Computed values

compound & space group & case & theory & theoretical Eg (direct) [eV] & experimental value \\
\hline
smithsonite (ZnCO3) & - & - & RPBE+U & 4.928 & - \\
LiBr & Fm-3m & on the lattice of LiCl & HSE06@PBE & 7.287 & unstrained LiBr (rock salt, Fm-3m): band gap = 7.6 eV (mostly low-temperature values) \\
Ba2ZrTiO6 & Fm-3m & - & HSE06 hybrid DFT & 3.804 & - \\
anticotunnite Na2S & - & - & PBE+D4 & 2.241 & - \\
SiO2 & P6222 & - & HSE06 hybrid DFT & 7.573 & SiO2 (P42/mnm): optical gap = 8.75 eV (single crystal, 290 K, optical absorption threshold) \\
ThO2 & Fm-3m & - & PBEsol+D3(BJ)-ATM & 4.494 & band gap = 5.4 eV (fluorite (cubic), single crystal, spectroscopic ellipsometry) \\
wurtzite BeO & - & - & GW (G₀W₀@PBE) & 10.32 & band gap = 10.5 eV (wurtzite, approximate value) \\
half-Heusler TiCoSb & F-43m & +1.2% axial strain in the [110] direction & GW (G₀W₀@PBE) & 2.003 & - \\
wurtzite AlN & P63mc & - & PBE+D3(BJ) & 4.065 & band gap = 6.2 eV (2H, 300 K) \\
Pb2SnSeTe2 & Imm2 & under biaxial strain of +1.6% in the (010) plane & PBEsol0 & 1.193 & - \\
AlBN2 & Pm & +2.4% biaxial strain in the (001) plane & HSE06@PBE & 4.452 & - \\
PbHgSe2 & P3m1 & - & TASK & 1.520 & - \\
akimotoite (MgSiO3) & R-3 & - & mBJ & 7.693 & MgSiO3 (enstatite, Pbca): band gap = 8.8 eV (300 K, normal-incidence specular reflectance) \\
AlB4N5 & Cm & at p = 12 GPa & mBJ & 3.787 & - \\
δ-LiAlO2 & - & - & DFT-LDA & 6.301 & - \\
Sr3HfZr2O9 & P4/mmm & - & revTPSS & 3.806 & - \\
cubic SrTiO3 & Pm-3m & -1.5% biaxial strain in the (111) plane & DFT (PBEsol) & 2.103 & unstrained SrTiO3 (perovskite, Pm-3m): smallest direct gap = 3.75 eV (ellipsometry) \\
rutile (TiO2) & - & - & r2SCAN0 & 4.509 & smallest direct gap = 3.2 eV (rutile) \\
Y3AlO6 & R3 & - & r2SCAN meta-GGA & 5.318 & - \\
MgZn3O4 & Pm & at p = 6 GPa & DFT (PBE) & 1.339 & MgZn3O4 (alloy, P63mc): band gap = 3.83 eV (film, optical absorption) \\
PbSb2O6-type CaSb2O6 & P-31m & +2.4% biaxial strain in the (10-10) plane & WC & 2.833 & - \\
Ca4PSbO & I4mm & under biaxial strain of +1.6% in the (001) plane & DFT (PBE) & 1.368 & - \\
tetragonal ZrO2 & - & - & WC & 4.116 & ZrO2 (tetragonal, P42/nmc): smallest direct gap = 5.87 eV (film, nanostructure, 5 nm layers in Al2O3 nanolaminate, Al2O3 absorption subtracted, optical transmission and reflection) \\
zinc-blende InP & F-43m & -1% biaxial strain in the (001) plane & DFT-LDA & 0.689 & unstrained InP (cubic (-43m), F-43m): band gap = 1.35 eV \\